| Crystal | Space group | Method | Result | experimental value |
|---|---|---|---|---|
| Hg2GeSiAs4 | No. 82 | Boltzmann equation in r2SCAN | share of the lattice thermal conductivity that is tunnelling between modes at 300 K by the Boltzmann equation in r2SCAN 6.87 %; mean width of the phonons, as a share of their frequency, at 300 K by the Boltzmann equation in r2SCAN 2.73 % | - |
| ZnInON | Pca21 | Boltzmann equation in r2SCAN+rVV10 | share of the lattice thermal conductivity that is tunnelling between modes at 300 K by the Boltzmann equation in r2SCAN 0.92 %; ratio of the best direction's lattice thermal conductivity to the worst's at 300 K by the Boltzmann equation in r2SCAN 1.23; lattice thermal conductivity in its worst direction at 300 K by the Boltzmann equation in r2SCAN 23.90 W/(m K); mean width of the phonons, as a share of their frequency, at 300 K by the Boltzmann equation in r2SCAN 0.69 %; mean lattice thermal conductivity at 300 K by the Boltzmann equation in r2SCAN 26.09 W/(m K) | - |
| orthorhombic lithium gallium selenide | - | Boltzmann equation in r2SCAN | share of the lattice thermal conductivity that is tunnelling between modes at 300 K by the Boltzmann equation in r2SCAN 1.00 %; ratio of the best direction's lattice thermal conductivity to the worst's at 300 K by the Boltzmann equation in r2SCAN 1.19; lattice thermal conductivity in its worst direction at 300 K by the Boltzmann equation in r2SCAN 7.11 W/(m K); mean width of the phonons, as a share of their frequency, at 300 K by the Boltzmann equation in r2SCAN 1.00 %; mean lattice thermal conductivity in r2SCAN at 300 K 7.7 W/(m K) | - |
| monoclinic yttrium oxytungstate | - | Boltzmann equation in r2SCAN | share of the lattice thermal conductivity that is tunnelling between modes at 300 K by the Boltzmann equation in r2SCAN 11.27 %; ratio of the best direction's lattice thermal conductivity to the worst's at 300 K by the Boltzmann equation in r2SCAN 1.39; lattice thermal conductivity in its worst direction at 300 K by the Boltzmann equation in r2SCAN 4.10 W/(m K); mean width of the phonons, as a share of their frequency, at 300 K by the Boltzmann equation in r2SCAN 1.93 %; mean lattice thermal conductivity in r2SCAN at 300 K 4.73 W/(m K) | - |
| Sr3Ga4O9 | No. 2 | Boltzmann equation in r2SCAN | share of the lattice thermal conductivity that is tunnelling between modes at 300 K by the Boltzmann equation in r2SCAN 21.16 %; ratio of the best direction's lattice thermal conductivity to the worst's at 300 K by the Boltzmann equation in r2SCAN 1.39; lattice thermal conductivity in its worst direction at 300 K by the Boltzmann equation in r2SCAN 1.79 W/(m K); mean width of the phonons, as a share of their frequency, at 300 K by the Boltzmann equation in r2SCAN 2.65 %; mean lattice thermal conductivity in r2SCAN at 300 K 2.14 W/(m K) | - |
| Mg2NiTa2O8 | No. 15 | Boltzmann equation in r2SCAN | share of the lattice thermal conductivity that is tunnelling between modes at 300 K by the Boltzmann equation in r2SCAN 9.92 %; mean width of the phonons, as a share of their frequency, at 300 K by the Boltzmann equation in r2SCAN 1.63 % | - |
| Ba2Mg3F10 | No. 12 | Boltzmann equation in r2SCAN | share of the lattice thermal conductivity that is tunnelling between modes at 300 K by the Boltzmann equation in r2SCAN 40.00 %; ratio of the best direction's lattice thermal conductivity to the worst's at 300 K by the Boltzmann equation in r2SCAN 1.30; lattice thermal conductivity in its worst direction at 300 K by the Boltzmann equation in r2SCAN 1.43 W/(m K); mean width of the phonons, as a share of their frequency, at 300 K by the Boltzmann equation in r2SCAN 4.10 %; mean lattice thermal conductivity in r2SCAN at 300 K 1.7 W/(m K) | - |
| SrZnSnSe4 | No. 40 | Boltzmann equation in r2SCAN | share of the lattice thermal conductivity that is tunnelling between modes at 300 K by the Boltzmann equation in r2SCAN 8.15 %; ratio of the best direction's lattice thermal conductivity to the worst's at 300 K by the Boltzmann equation in r2SCAN 1.57; lattice thermal conductivity in its worst direction at 300 K by the Boltzmann equation in r2SCAN 1.14 W/(m K); mean width of the phonons, as a share of their frequency, at 300 K by the Boltzmann equation in r2SCAN 2.29 %; mean lattice thermal conductivity in r2SCAN at 300 K 1.44 W/(m K) | - |
| ScInSe3 | Cmc21 | Boltzmann equation in r2SCAN+rVV10 | share of the lattice thermal conductivity that is tunnelling between modes at 300 K by the Boltzmann equation in r2SCAN 2.56 %; ratio of the best direction's lattice thermal conductivity to the worst's at 300 K by the Boltzmann equation in r2SCAN 6.58; lattice thermal conductivity in its worst direction at 300 K by the Boltzmann equation in r2SCAN 0.94 W/(m K); mean width of the phonons, as a share of their frequency, at 300 K by the Boltzmann equation in r2SCAN 1.64 %; mean lattice thermal conductivity at 300 K by the Boltzmann equation in r2SCAN 3.93 W/(m K) | - |
| Sr2YTaO6 | P21/c | Boltzmann equation in r2SCAN | share of the lattice thermal conductivity that is tunnelling between modes at 300 K by the Boltzmann equation in r2SCAN 15.94 %; ratio of the best direction's lattice thermal conductivity to the worst's at 300 K by the Boltzmann equation in r2SCAN 1.10; lattice thermal conductivity in its worst direction at 300 K by the Boltzmann equation in r2SCAN 3.00 W/(m K); mean width of the phonons, as a share of their frequency, at 300 K by the Boltzmann equation in r2SCAN 3.09 %; mean lattice thermal conductivity in r2SCAN at 300 K 3.1 W/(m K) | - |
| TlLaS2 | No. 166 | Boltzmann equation in r2SCAN+rVV10 | share of the lattice thermal conductivity that is tunnelling between modes at 300 K by the Boltzmann equation in r2SCAN 4.84 %; ratio of the best direction's lattice thermal conductivity to the worst's at 300 K by the Boltzmann equation in r2SCAN 1.77; lattice thermal conductivity in its worst direction at 300 K by the Boltzmann equation in r2SCAN 1.16 W/(m K); mean width of the phonons, as a share of their frequency, at 300 K by the Boltzmann equation in r2SCAN 3.73 %; mean lattice thermal conductivity in r2SCAN with dispersion forces at 300 K 1.75 W/(m K) | - |
| AgAl3As2Te2 | P-4m2 | Boltzmann equation in r2SCAN | share of the lattice thermal conductivity that is tunnelling between modes at 300 K by the Boltzmann equation in r2SCAN 3.00 %; ratio of the best direction's lattice thermal conductivity to the worst's at 300 K by the Boltzmann equation in r2SCAN 3.00; lattice thermal conductivity in its worst direction at 300 K by the Boltzmann equation in r2SCAN 1.19 W/(m K); mean width of the phonons, as a share of their frequency, in r2SCAN at 300 K 1.9 %; mean lattice thermal conductivity in r2SCAN at 300 K 2.77 W/(m K) | - |
| Cu2CdSiTe2S2 | No. 42 | Boltzmann equation in r2SCAN+rVV10 | share of the lattice thermal conductivity that is tunnelling between modes at 300 K by the Boltzmann equation in r2SCAN 3.72 %; ratio of the best direction's lattice thermal conductivity to the worst's at 300 K by the Boltzmann equation in r2SCAN 1.34; lattice thermal conductivity in its worst direction at 300 K by the Boltzmann equation in r2SCAN 1.95 W/(m K); mean width of the phonons, as a share of their frequency, at 300 K by the Boltzmann equation in r2SCAN 3.05 %; mean lattice thermal conductivity at 300 K by the Boltzmann equation in r2SCAN 2.38 W/(m K) | - |
| Mg2HfO4 | No. 12 | Boltzmann equation in r2SCAN | share of the lattice thermal conductivity that is tunnelling between modes at 300 K by the Boltzmann equation in r2SCAN 2.25 %; ratio of the best direction's lattice thermal conductivity to the worst's at 300 K by the Boltzmann equation in r2SCAN 1.92; lattice thermal conductivity in its worst direction at 300 K by the Boltzmann equation in r2SCAN 8.99 W/(m K); mean width of the phonons, as a share of their frequency, at 300 K by the Boltzmann equation in r2SCAN 1.93 %; mean lattice thermal conductivity in r2SCAN at 300 K 13.5 W/(m K) | - |
| La3MnFeS7 | P63 | Boltzmann equation in r2SCAN | share of the lattice thermal conductivity that is tunnelling between modes at 300 K by the Boltzmann equation in r2SCAN 15.27 %; mean width of the phonons, as a share of their frequency, in r2SCAN at 300 K 2.6 % | - |
| Ba3(BO3)P | P63/mmc | Boltzmann equation in r2SCAN | share of the lattice thermal conductivity that is tunnelling between modes at 300 K by the Boltzmann equation in r2SCAN 8.66 %; ratio of the best direction's lattice thermal conductivity to the worst's at 300 K by the Boltzmann equation in r2SCAN 1.20; lattice thermal conductivity in its worst direction at 300 K by the Boltzmann equation in r2SCAN 1.53 W/(m K); mean width of the phonons, as a share of their frequency, at 300 K by the Boltzmann equation in r2SCAN 4.29 %; mean lattice thermal conductivity in r2SCAN at 300 K 1.73 W/(m K) | - |
| KLiZnO2 | No. 12 | Boltzmann equation in r2SCAN | share of the lattice thermal conductivity that is tunnelling between modes at 300 K by the Boltzmann equation in r2SCAN 7.02 %; ratio of the best direction's lattice thermal conductivity to the worst's at 300 K by the Boltzmann equation in r2SCAN 2.68; lattice thermal conductivity in r2SCAN at 300 K in the worst direction 2.33 W/(m K); mean width of the phonons, as a share of their frequency, at 300 K by the Boltzmann equation in r2SCAN 2.89 %; mean lattice thermal conductivity at 300 K by the Boltzmann equation in r2SCAN 3.97 W/(m K) | - |
| PtGeS | No. 29 | Boltzmann equation in r2SCAN | share of the lattice thermal conductivity that is tunnelling between modes at 300 K by the Boltzmann equation in r2SCAN 0.22 %; ratio of the best direction's lattice thermal conductivity to the worst's at 300 K by the Boltzmann equation in r2SCAN 1.33; lattice thermal conductivity in its worst direction at 300 K by the Boltzmann equation in r2SCAN 18.99 W/(m K); mean width of the phonons, as a share of their frequency, at 300 K by the Boltzmann equation in r2SCAN 0.29 %; mean lattice thermal conductivity in r2SCAN at 300 K 22.4 W/(m K) | - |
| magnesium tantalate (MgTa2O6) | No. 136 | Boltzmann equation in r2SCAN | share of the lattice thermal conductivity that is tunnelling between modes at 300 K by the Boltzmann equation in r2SCAN 8.37 %; mean width of the phonons, as a share of their frequency, at 300 K by the Boltzmann equation in r2SCAN 2.97 %; mean lattice thermal conductivity at 300 K by the Boltzmann equation in r2SCAN 6.52 W/(m K); mean lattice thermal conductivity in r2SCAN at 300 K in grains of 50 nm 4 W/(m K) | - |
| Cu2MgSiSe4 | No. 31 | Boltzmann equation in r2SCAN+rVV10 | share of the lattice thermal conductivity that is tunnelling between modes at 300 K by the Boltzmann equation in r2SCAN 3.68 %; ratio of the best direction's lattice thermal conductivity to the worst's at 300 K by the Boltzmann equation in r2SCAN 1.25; lattice thermal conductivity in its worst direction at 300 K by the Boltzmann equation in r2SCAN 2.98 W/(m K); mean width of the phonons, as a share of their frequency, at 300 K by the Boltzmann equation in r2SCAN 2.13 %; mean lattice thermal conductivity at 300 K by the Boltzmann equation in r2SCAN 3.46 W/(m K) | - |
| AgCuZnSiTe4 | I-4 | Boltzmann equation in r2SCAN | share of the lattice thermal conductivity that is tunnelling between modes at 300 K by the Boltzmann equation in r2SCAN 2.78 %; ratio of the best direction's lattice thermal conductivity to the worst's at 300 K by the Boltzmann equation in r2SCAN 1.22; lattice thermal conductivity in its worst direction at 300 K by the Boltzmann equation in r2SCAN 2.46 W/(m K); mean width of the phonons, as a share of their frequency, at 300 K by the Boltzmann equation in r2SCAN 1.92 %; mean lattice thermal conductivity in r2SCAN at 300 K 2.83 W/(m K) | - |
| Zr3GeO8 | No. 121 | Boltzmann equation in r2SCAN | share of the lattice thermal conductivity that is tunnelling between modes at 300 K by the Boltzmann equation in r2SCAN 11.00 %; ratio of the best direction's lattice thermal conductivity to the worst's at 300 K by the Boltzmann equation in r2SCAN 1.27; lattice thermal conductivity in its worst direction at 300 K by the Boltzmann equation in r2SCAN 3.82 W/(m K); mean width of the phonons, as a share of their frequency, in r2SCAN at 300 K 2.3 %; mean lattice thermal conductivity in r2SCAN at 300 K 4.52 W/(m K) | - |
| Zn2VIO7 | Pc | Boltzmann equation in r2SCAN | share of the lattice thermal conductivity that is tunnelling between modes at 300 K by the Boltzmann equation in r2SCAN 28.00 %; ratio of the best direction's lattice thermal conductivity to the worst's at 300 K by the Boltzmann equation in r2SCAN 1.56; lattice thermal conductivity in its worst direction at 300 K by the Boltzmann equation in r2SCAN 1.26 W/(m K); mean width of the phonons, as a share of their frequency, at 300 K by the Boltzmann equation in r2SCAN 4.10 %; mean lattice thermal conductivity in r2SCAN at 300 K 1.7 W/(m K) | - |
| Ba3GeO | No. 62 | Boltzmann equation in r2SCAN | share of the lattice thermal conductivity that is tunnelling between modes at 300 K by the Boltzmann equation in r2SCAN 22.21 %; ratio of the lattice thermal conductivity in r2SCAN at 300 K in the best direction to that in the worst 1.09; lattice thermal conductivity in r2SCAN at 300 K in the worst direction 1.05 W/(m K); mean width of the phonons, as a share of their frequency, in r2SCAN at 300 K 5.5 %; mean lattice thermal conductivity at 300 K by the Boltzmann equation in r2SCAN 1.11 W/(m K) | thermal conductivity 0.77 W/(m K) (polycrystal, 80.4% dense, 300 K, less the electrons' part, laser flash) |
| Ba3Si2As4 | No. 15 | Boltzmann equation in r2SCAN | share of the lattice thermal conductivity that is tunnelling between modes at 300 K by the Boltzmann equation in r2SCAN 12.41 %; ratio of the best direction's lattice thermal conductivity to the worst's at 300 K by the Boltzmann equation in r2SCAN 1.40; lattice thermal conductivity in its worst direction at 300 K by the Boltzmann equation in r2SCAN 1.01 W/(m K); mean width of the phonons, as a share of their frequency, at 300 K by the Boltzmann equation in r2SCAN 1.95 %; mean lattice thermal conductivity at 300 K by the Boltzmann equation in r2SCAN 1.15 W/(m K); mean lattice thermal conductivity in r2SCAN at 300 K in grains of 50 nm 0.8 W/(m K) | - |
| HfSi2O6 | No. 15 | Boltzmann equation in r2SCAN | share of the lattice thermal conductivity that is tunnelling between modes at 300 K by the Boltzmann equation in r2SCAN 2.81 %; ratio of the lattice thermal conductivity in r2SCAN at 300 K in the best direction to that in the worst 1.6; lattice thermal conductivity in r2SCAN at 300 K in the worst direction 8.45 W/(m K); mean width of the phonons, as a share of their frequency, in r2SCAN at 300 K 1.1 %; mean lattice thermal conductivity at 300 K by the Boltzmann equation in r2SCAN 10.44 W/(m K) | - |
| silver aluminum telluride (AgAlTe2) | No. 122 | Boltzmann equation in r2SCAN+rVV10 | share of the lattice thermal conductivity that is tunnelling between modes at 300 K by the Boltzmann equation in r2SCAN 5.56 %; ratio of the best direction's lattice thermal conductivity to the worst's at 300 K by the Boltzmann equation in r2SCAN 1.10; lattice thermal conductivity in its worst direction at 300 K by the Boltzmann equation in r2SCAN 1.44 W/(m K); mean width of the phonons, as a share of their frequency, at 300 K by the Boltzmann equation in r2SCAN 2.72 %; mean lattice thermal conductivity in r2SCAN with dispersion forces at 300 K 1.53 W/(m K) | - |
| sulvanite copper niobium selenide | - | Boltzmann equation in r2SCAN | share of the lattice thermal conductivity that is tunnelling between modes at 300 K by the Boltzmann equation in r2SCAN 1.22 %; ratio of the best direction's lattice thermal conductivity to the worst's at 300 K by the Boltzmann equation in r2SCAN 1.00; lattice thermal conductivity in its worst direction at 300 K by the Boltzmann equation in r2SCAN 5.63 W/(m K); mean width of the phonons, as a share of their frequency, in r2SCAN at 300 K 1.6 %; mean lattice thermal conductivity in r2SCAN at 300 K 5.63 W/(m K) | - |
| Cu2CdSiSe4 | Pmn21 | Boltzmann equation in r2SCAN | share of the lattice thermal conductivity that is tunnelling between modes at 300 K by the Boltzmann equation in r2SCAN 4.00 %; ratio of the best direction's lattice thermal conductivity to the worst's at 300 K by the Boltzmann equation in r2SCAN 1.44; lattice thermal conductivity in its worst direction at 300 K by the Boltzmann equation in r2SCAN 2.25 W/(m K); mean width of the phonons, as a share of their frequency, at 300 K by the Boltzmann equation in r2SCAN 3.40 %; mean lattice thermal conductivity in r2SCAN at 300 K 2.88 W/(m K) | - |
| Zn2Sn2As3P | No. 5 | Boltzmann equation in r2SCAN+rVV10 | share of the lattice thermal conductivity that is tunnelling between modes at 300 K by the Boltzmann equation in r2SCAN 0.54 %; ratio of the best direction's lattice thermal conductivity to the worst's at 300 K by the Boltzmann equation in r2SCAN 1.11; lattice thermal conductivity in its worst direction at 300 K by the Boltzmann equation in r2SCAN 17.53 W/(m K); mean width of the phonons, as a share of their frequency, at 300 K by the Boltzmann equation in r2SCAN 1.05 %; mean lattice thermal conductivity in r2SCAN with dispersion forces at 300 K 18.55 W/(m K) | ZnSnP0.5As1.5 (alloy, I-42d): thermal conductivity 2.8 W/(m K) (300 K, flash thermal diffusivity) |
| BiZrO4 | No. 2 | Boltzmann equation in r2SCAN | share of the lattice thermal conductivity that is tunnelling between modes at 300 K by the Boltzmann equation in r2SCAN 23.47 %; ratio of the best direction's lattice thermal conductivity to the worst's at 300 K by the Boltzmann equation in r2SCAN 1.19; lattice thermal conductivity in r2SCAN at 300 K in the worst direction 2.11 W/(m K); mean width of the phonons, as a share of their frequency, at 300 K by the Boltzmann equation in r2SCAN 3.16 %; mean lattice thermal conductivity at 300 K by the Boltzmann equation in r2SCAN 2.34 W/(m K) | - |
| Y2IrO6 | P21/c | Boltzmann equation in r2SCAN | share of the lattice thermal conductivity that is tunnelling between modes at 300 K by the Boltzmann equation in r2SCAN 8.67 %; mean width of the phonons, as a share of their frequency, in r2SCAN at 300 K 2.7 % | - |